HZO (HfZrO4) in #11 was studied in r2SCAN, where its cell volume per atom equals 11.6 A^3/atom. RaPtBr6 in #166 was studied in SOGGA, where its cell volume per atom equals 29.9 A^3/atom. Within PBEsol, palladium monotelluride (PdTe) in #63 is found to have a cell volume per atom of 21.0 A^3/atom. Experimentally, PdTe (P63/mmc) has a volume of 21.17 Å³/atom (diffraction). Zr3Sc2Zn in #123 was studied in PBEsol, where its cell volume per atom equals 21.0 A^3/atom. Na2SiSeO6 in R3 was studied in PBEsol, where its cell volume per atom equals 10.7 A^3/atom. Within PBEsol, LiAg3TiSe4 in #215 is found to have a cell volume per atom of 24.4 A^3/atom. PbCdSnS3 in #156 was studied in r2SCAN, where its cell volume per atom equals 23.8 A^3/atom. SrIrZn2 in R3m (-3% biaxial strain in the (0001) plane) was studied in HSE12s, where its cell volume per atom equals 21.6 A^3/atom.